Simulation summary

Task: estimate the DFT-r2SCAN result for PbSiGe₂ (space group P-4m2, no. 115) (-1% biaxial strain in the (001) plane).
Answer: density of states within about 0.2 eV of the Fermi level 0.064 states/eV per atom, energy relative to the unstrained cell 1.842 meV/atom and mean in-plane stress, positive in tension -1.048 GPa

Q: What does DFT (LDA) give for 33R-SiC (space group R3m, no. 160) (-1% uniaxial strain along [1-100])?
A: The hole mass (harmonic mean over directions) is 0.701 m_e, the energy relative to the unstrained cell is 1.551 meV/atom and the uniaxial stress, positive in tension is -4.816 GPa.
Measurements on unstrained SiC (6H, P63mc) find a hole mass of 1 m_e.

Task: estimate the MACE-MPA-0 (machine-learned potential) result for TiTaSiGe (space group Pmmm, no. 47) (remark: without LO-TO splitting).
Answer: highest zone-center phonon 354 cm-1

Q: What does rVV10 give for SrAl2HfO6 (space group R32) (at 16 GPa)?
A: The electron effective mass is 0.78 m_e.

Q: What does DFT-r2SCAN give for Si₃Ge₂Sn (space group P3m1, no. 156) (-0.5% biaxial strain in the (0001) plane) (remark: without LO-TO splitting)?
A: The highest zone-center phonon is 472 cm-1.

Task: estimate the WC result for TiHfCN (space group P4/mmm) (-1.6% biaxial strain in the (100) plane).
Answer: density of states within about 0.2 eV of the Fermi level 0.301 states/eV per atom and mean Fermi velocity 6.570 10⁵ m/s

Task: estimate the DFT-HSE06 result for Ba₄HfZrTi₂O₁₂ (space group Amm2, no. 38) (+2% biaxial strain in the (100) plane).
Answer: theoretical band gap 3.9 eV

Q: What does DFT-PBE give for TiS (space group P6₃/mmc, no. 194)?
A: The density of states within about 0.2 eV of the Fermi level is 0.562 states/eV per atom.

Task: estimate the DFT-PBEsol result for Cd2HgZnS4 (space group P3m1) (P3m1 order with 40% unlike pairs).
Answer: volume 24 Å³/atom

Q: What does WC give for CsCu₂Cl₃ (space group Cmcm, no. 63) (remark: doubtful: it relaxed to a cell whose proportions differ from the given one's by over 8%)?
A: The theoretical smallest direct gap is 1.911 eV.
As measured, CsCu2Cl3 (Cmcm) has an optical gap of 4.33 eV (film, 90 K, optical absorption).

Task: estimate the HSE06@PBE result for GeSi₂O₆ (space group C2, no. 5) (+1.5% biaxial strain in the (010) plane, other dimensions held).
Answer: theoretical smallest direct gap 6.394 eV

Task: estimate the PBE+U result for AgMnTi2F11 (space group C2/m).
Answer: volume 14 Å³/atom

Task: estimate the DFT-PBEsol result for ZrSnS₄ (space group P-4m2, no. 115) (at 1 GPa).
Answer: lattice constant a 4.337 Å, lattice constant c 6.625 Å, density 4.507 g/cm³, mean distance to the nearest neighbour 2.505 Å, shortest distance from Sn to its first shell of neighbours 2.538 Å and longest distance from Sn to its first shell of neighbours 2.538 Å

Q: What does PW91+U give for LaTiO₂Se (space group P4/mmm, no. 123)?
A: The density of states within about 0.2 eV of the Fermi level is 0.393 states/eV per atom.

Q: What does DFT-PBE give for Ta3VS10 (space group P4mm) (at 2 GPa)?
A: The volume is 32 Å³/atom.

Q: What does DFT-PBEsol give for HfCoSi4 (space group Amm2)?
A: The density of states within about 0.2 eV of the Fermi level is 0.511 states/eV per atom.

Q: What does GW (G0W0@PBEsol) give for rhombohedral CsGeBr₃ (space group R3m, no. 160)?
A: The theoretical smallest direct gap is 1.075 eV.

Q: What does SevenNet-0 (machine-learned potential) give for In₆AlAs₇ (space group I-4m2, no. 119) (-3% uniaxial strain along [110])?
A: The energy relative to the unstrained cell is 3.212 meV/atom and the uniaxial stress, positive in tension is -1.127 GPa.

Q: What does DFT-r2SCAN give for a sheet of TaWSe4 (remark: doubtful: it includes the strain energy of another functional's geometry)?
A: The formation energy is -0.7 eV/atom.

Task: estimate the DFT-PBE result for InGa2Bi3 (space group P3m1) (+1.5% biaxial strain in the (10-10) plane).
Answer: volume 36 Å³/atom

Task: estimate the DFT-r2SCAN result for CoPtAl₂ (space group P2/m, no. 10).
Answer: density of states within about 0.4 eV of the Fermi level 0.386 states/eV per atom

Task: estimate the PET-MAD-S 1.6+D3(BJ) (machine-learned potential) result for SnPtS₄ (space group C2/m, no. 12) (+3% biaxial strain in the (001) plane, other dimensions held).
Answer: energy relative to the unstrained cell 14.54 meV/atom and mean in-plane stress, positive in tension 3.410 GPa

Q: What does DFT-PBE give for BiFe₂SbO₆ (space group Cm, no. 8) (-2% biaxial strain in the (100) plane)?
A: The lattice constant a is 5.439 Å, the lattice constant b is 5.273 Å, the lattice constant c is 9.738 Å, the density is 6.420 g/cm³, the mean distance to the nearest neighbour is 1.958 Å and the shortest distance from Sb to its first shell of neighbours is 2.053 Å.

Task: estimate the DFT (LDA) result for SnMgS2 (space group P-6m2) (remark: doubtful).
Answer: hole mass (harmonic mean over directions) 0.483 m_e

Q: What does DFT-PBE give for Cu₂AuAg (space group Pmm2, no. 25) (-0.5% biaxial strain in the (001) plane)?
A: The volume is 15 Å³/atom.

Q: What does DFT-PBEsol give for hcp Ru (space group P6₃/mmc, no. 194)?
A: The density of states within about 0.2 eV of the Fermi level is 0.763 states/eV per atom and the mean Fermi velocity is 7.009 10⁵ m/s.

Task: estimate the PBE+U result for KMnHfF7 (space group Cmcm).
Answer: largest spin moment on one atom 4.690 μB

Q: What does DFT-PBEsol give for a sheet of PbZrBr₆?
A: The ionization potential is 6.9 eV.

Q: What does DFT-PBEsol give for Sb₂GaAs₃ (space group I-4m2, no. 119)?
A: The density of states within about 0.2 eV of the Fermi level is 0.295 states/eV per atom.

Q: What does SevenNet-0+D3(BJ) (machine-learned potential) give for wurtzite GaP (space group P6₃mc, no. 186)?
A: The lowest optical phonon at the zone centre (negative if imaginary) is 78.80 cm⁻¹.

Task: estimate the DFT-PBE result for In₅ScN₆ (space group Cm, no. 8).
Answer: electron effective mass 0.07 m_e

Task: estimate the DFT-PBE result for InGa2As3 (space group I-4m2) (-1.2% biaxial strain in the (001) plane).
Answer: volume 25 Å³/atom